## D019 YAl3 (P63/mmc), -3.6% biaxial strain in the (0001) plane, other dimensions held
GGA-PBEsol results
D(E) averaged from about 0.2 eV below to about 0.2 eV above EF: 0.430 states/eV per atom
direction-averaged in-plane stress σip (positive for tension): -6.899 GPa

## calcite-type AlBO3
GGA-PBEsol results
cell volume per atom: 8.0 Å³/atom
experiment: volume = 7.91 Å³/atom (diffraction)